First-principles data

Zr5N5O2 (space group C2/m), C_i^{0}, 36-atom cell | MGGAC | density of states within about 0.4 eV of the Fermi level: 0.087 states/eV per atom
Ni3Pt (space group P63/mmc) | PBEsol | magnetic moment: 0.6 μB/atom [experiment: Ni0.75Pt0.25 (alloy): saturation moment per atom 0.44 μB]
CeRhP (space group I41md) | r²SCAN | lattice constant a: 3.989 Å | lattice constant c: 14.45 Å | density: 7.916 g/cm³ | mean distance to the nearest neighbour: 2.584 Å | mean distance from Ce to its 12 nearest neighbours: 3.087 Å
BaSe2O5 (space group C2/c), Cu_i^{0}, 32-atom cell, from the pure elements | r²SCAN+D3(BJ) | formation energy: 1.5 eV
CsCuC2 (space group P42/mmc), V_C^{0}, 32-atom cell | LDA | net spin moment of the cell: 2 μB
W4Ge3Si5 (space group Amm2), As_Si (next to 3 Ge, 2 Si and 5 W), 1 in 15 | r²SCAN | density of states within about 0.4 eV of the Fermi level: 0.156 states/eV per atom
Hg3Se2Te (space group Pmm2), Sb substituting for Te, 1 in 4 | r²SCAN | calculated gap between filled and empty levels: 0.000 eV
beta-InSe (space group P63/mmc), Hf substituting for In, 1 in 16 | r²SCAN+D3(BJ) | calculated widest gap near the Fermi level: 0.690 eV | calculated gap between filled and empty levels: 0.000 eV [experiment: undoped InSe (P63/mmc): band gap 1.34 eV (12 K, photoluminescence)]
Rb4SSe (space group P4/mmm), (101) slab, 13.5 Å film | MS0 | calculated band gap: 2.2 eV
CuBiSF2 (space group Cmcm), (100) surface, 3.8 Å film | HSE06 | mean distance to the nearest neighbour: 2.164 Å | distance between the film's outermost nuclei: 2.824 Å | shortest distance between two atoms: 2.162 Å
WMo2Ge6 (space group Immm), (010) surface, 4.1 Å film | r²SCAN+SOC | work function: 4.6 eV
Nb2Ru3 (space group I4/mmm) | vdW-DF-cx | density of states within about 0.4 eV of the Fermi level: 0.762 states/eV per atom